Zr2Mn3Os (No. 194); r2SCAN; E_form: -0.3 eV per atom
Li4FeNbW2O12 (No. 1), neutral O vacancy (VO); r2SCAN; vacancy-induced Δμ_tot: 0.29 μB
Y4MgGa12 (Im-3m); r2SCAN+rVV10; elongation of the Wulff shape: 1; flatness of the Wulff construction: 1; weighted surface energy of the Wulff shape: 1.097 J/m2; formation energy at a particle size of 5 nm: -0.385 eV per atom; sphericity (Wulff construction): 0.96
3R-CuScO2, (01-12)-oriented surface; the study of adsorption in HSE06 (starting from r2SCAN's structures); adsorption energy E_ads of H at the HSE06 level: 1.19 eV
Y7Pt3 (No. 186), (10-11)-oriented surface; r2SCAN; specific surface energy: 1.1 J/m2
ZrCu2Si2 (No. 139); r2SCAN; ρ: 6.40 g/cm³; energy relative to competing phases: -16 meV/atom; E_coh: 5.06 eV per atom; density of states at the Fermi energy: 0.20 per eV per atom
Ti4VO8 (No. 1); r2SCAN+U+rVV10; E_form: -2.9 eV per atom
NaZnGe (No. 44), (011)-oriented surface; the study of adsorption in BEEF-vdW (on RPBE's structures); BEEF-vdW ensemble uncertainty in the H adsorption energy: 0.09 eV; σ(E_ads) of CO from the BEEF-vdW ensemble: 0.12 eV; Bayesian error estimate (BEEF-vdW) for the difference in hydrogen and CO adsorption energies: 0.12 eV
TcPt8Ga7Sn8 (No. 216), no spin; r2SCAN; volume per atom: 20 Å3/atom
InTe3 (No. 1); r2SCAN; volume per atom: 40 Å3/atom
MoNiP (Pnma); r2SCAN; volume per atom: 12 Å3/atom [experiment: MoNiP (P-62m): volume = 12.24 Å³/atom (diffraction)]
Cd3TeO6 (P21/c); r2SCAN; calculated band gap: 1.4 eV
SrAg2GeS4 (No. 23); HSE06; valence band complexity factor Nv*K* from HSE06: 1.1; smallest principal hole effective mass (HSE06): 0.31 m₀; largest eigenvalue of the HSE06 hole effective mass tensor: 0.85 m₀; smallest HSE06-calculated vertical energy distance from the hole band to the next band near the VB edge: 1.88 eV; assured p-type complexity factor at the HSE06 level: 1.1; assured HSE06 hole DOS effective mass: 0.45 m₀
CuZn7In16O32 (No. 215); r2SCANh; calculated band gap: 2.2 eV
Ba2W2N5 (C2/m); r2SCAN; volume per atom: 17 Å3/atom
Y2Zn2Te (No. 166), (01-15)-oriented surface; RPBE; DFT (RPBE) adsorption energy for C*: 1.78 eV; DFT (RPBE) adsorption energy for O*: -2.01 eV; RPBE adsorption energy of C relative to that of O: 3.79 eV
Pb7ZnGa16Te16Se16 (No. 1); PBEsol; shear modulus: 16 GPa; elastic modulus (E): 41 GPa
Mg6Cu2In (No. 71); r2SCAN; net magnetization: 0.0 μB per atom
AgSn2Sb3 (No. 9), (13-1)-oriented surface; r2SCAN+rVV10; specific surface energy: 0.6 J/m2
HfZrIr (No. 69); r2SCAN; volume per atom: 20 Å3/atom
Gd7Sc8RhO16 (C2/m); r2SCAN; E_form: -2.8 eV per atom
Cd2AuGaTe2S2 (Cm); HSE06; calculated smallest direct band-gap energy Eg,dir: 0.32 eV; calculated band gap in the presence of spin-orbit coupling: 0.29 eV
Sr2NiGe3 (No. 69), (010)-oriented surface; RPBE (remark: on (010), next to Ge, Ni and Sr); DFT-RPBE N2 dissociation barrier starting from the gas-phase molecule: 2.63 eV; dissociation barrier of adsorbed N2 (RPBE): 2.94 eV; RPBE energy of the N2 dissociation transition state relative to the gas-phase molecule and clean surface: 2.626 eV; E_ads(dissociated N2, adjacent fragments, RPBE): 1.36 eV
FeIrAl2 (No. 123); r2SCAN; ρ: 9.62 g/cm³; energy relative to competing phases: 69 meV/atom; E_coh: 5.36 eV per atom; density of states at the Fermi energy: 0.43 per eV per atom
Ca3V4O13 (No. 15); r2SCAN; calculated band gap: 3.3 eV
HfFeP (No. 62), no spin; r2SCAN+rVV10; E_form: -1.0 eV per atom
Ba4SnS5 (No. 79); r2SCAN+rVV10; E_form: -2.0 eV per atom
KTiTaO5 (No. 62), (001)-oriented surface; r2SCAN; specific surface energy: 0.3 J/m2
CuIn3As2Se2 (No. 35); r2SCAN+rVV10; ρ: 5.65 g/cm³; energy relative to competing phases: 19 meV/atom; E_coh: 3.38 eV per atom; density of states at the Fermi energy: 0.00 per eV per atom
Sc2PtSi3 (No. 69); r2SCAN; ρ: 5.89 g/cm³; energy relative to competing phases: 20 meV/atom; E_coh: 5.54 eV per atom; density of states at the Fermi energy: 0.47 per eV per atom
Y7HfSi8O28 (No. 1); HSE06; calculated band gap: 1.1 eV
2H-MoTe2 (P63/mmc); optB86b-vdW; E_form: -0.3 eV per atom [experiment: MoTe2 (P21/m): formation enthalpy = -84 kJ/mol, or -0.2902 eV/atom (powder, 298.15 K, quoted from O'Hare and Hope)]